## Cu2La2O6Sr in #139, double counting: following, kelvin: 300
PBEsol+DMFT at 300 K, paramagnetic results
largest long-time local moment (z component, paramagnetic DMFT): 0.8 Bohr magnetons
largest instantaneous local magnetic moment along one axis from DMFT: 0.92 Bohr magnetons

## Li4YbAs2 in R-3m
r2SCAN+rVV10 results
remark: the magnetic order is undecided
magnetic moment: 0.01 Bohr magnetons per atom

## tricalcium magnesium disilicate in #14
r²SCAN results
low-frequency dielectric constant: 15.9

## monoclinic lead phosphate
r2SCANh results
heat of formation: -2.07 eV atom⁻¹
experiment: formation enthalpy = -620.3 kcal/mol (single crystal, 298 K)

## KV2F6 in P4/mmm
GGA-PBEsol results
remark: the magnetic order is undecided
maximum local magnetic moment: 1.80 Bohr magnetons
magnetisation μ0M: 0.00 T
magnitude of the spin polarization at the Fermi level: 0.0 %
ferromagnetic stabilization energy relative to the lowest competing magnetic order: -3 meV per magnetic atom

## NbNi2Sb2Zn in #122
r²SCAN results
heat of formation: -0.26 eV atom⁻¹

## Al2GdSc in #225
r²SCAN results
calculated VBM–CBM gap: 0.00 eV

## Ba2GeO6Zr in #225
HSE results
calculated min. direct gap: 5.73 eV
D_calc: 6.77 g cm⁻³

## Na3Ni2O6Ru in #12
r2SCAN+U results
remark: the magnetic order is undecided
maximum local magnetic moment: 1.65 Bohr magnetons
magnetisation μ0M: 0.00 T
ferromagnetic stabilization energy relative to the lowest competing magnetic order: -46 meV per magnetic atom

## Hf6LuSc2 in #194
r²SCAN results
D_calc: 10.52 g cm⁻³
decomposition energy (negative if stable): 27 meV per atom
cohesive energy: 5.60 eV atom⁻¹
D(EF): 0.87 per eV per atom

## BBeLiN2 in #113
GGA-PBE results
heat of formation: -0.80 eV atom⁻¹

## CaGeNi in #62, nonmagnetic calculation
r²SCAN results
bulk modulus K: 82 GPa

## Li2NiO4Ti in #74
GGA-PBE results
magnetic moment: 0.00 Bohr magnetons per atom

## LaRhTe in #62
r²SCAN results
atomic volume: 24.8 Å³/atom

## InO6Sr2Ta in #146
r²SCAN results
bulk modulus K: 123 GPa

## CsO2 in Immm
r2SCAN+U results
magnetic moment: 0.33 Bohr magnetons per atom

## FeVF6 in P4/mmm
r2SCAN linear response, mean field results
T_N^MFA (linear response): 491 K

## PaOF3 in Cmcm
r2SCAN+rVV10 results
D_calc: 6.60 g cm⁻³
cohesive energy: 6.43 eV atom⁻¹

## LiBe2AlF8 in C2/m
r²SCAN results
atomic volume: 10.8 Å³/atom

## CuS4SnTi in #74
GGA-PBE results
calculated VBM–CBM gap: 0.00 eV

## Pt2Rh6WZn in #12
r²SCAN results
magnetic moment: 0.00 Bohr magnetons per atom

## Bi3Cs3Mg2Zn in #67
r2SCAN+rVV10 results
heat of formation: -0.54 eV atom⁻¹

## LuCo5Pd4 in I4/mmm, double counting: fixed, kelvin: 600
PBEsol+DMFT at 600 K with a fixed double counting, paramagnetic results
calculated paramagnetic-phase band gap from dynamical mean-field theory: 0.0 eV

## Cr5K2O12 in #216
r²SCAN results
atomic volume: 17.0 Å³/atom

## Pt2SiSn in #11
a learned potential, on a structure that the potential relaxed and DFT didn't results
equilibrium volume V0 from ML force field relaxation only (no DFT relaxation): 17.11 Å³/atom
ΔEf with both energy and relaxation from an ML potential instead of DFT: -0.573 eV atom⁻¹
machine-learned force field energy above the hull of competing phases (MLFF-optimised geometry, not optimised by DFT): 52 meV per atom

## Br6CuHgRb2 in #14
r2SCAN+rVV10 results
heat of formation: -1.10 eV atom⁻¹

## Fe2Ir in I4/mmm
r²SCAN results
atomic volume: 13.0 Å³/atom

## La2AlSi2 in Immm
r²SCAN results
heat of formation: -0.68 eV atom⁻¹

## Cs2PtSb2 in #65
GGA-PBE results
heat of formation: -0.46 eV atom⁻¹

## D019 Co3V
GGA-PBE results
atomic volume: 10.8 Å³/atom
experiment: Co3V (P6/mmm): volume = 11.21 Å³/atom (diffraction)

## rubidium hydrosulfide in #129
HSE results
calculated VBM–CBM gap: 4.09 eV

## TaNb2Mn3C in Fdd2
r²SCAN results
heat of formation: -0.29 eV atom⁻¹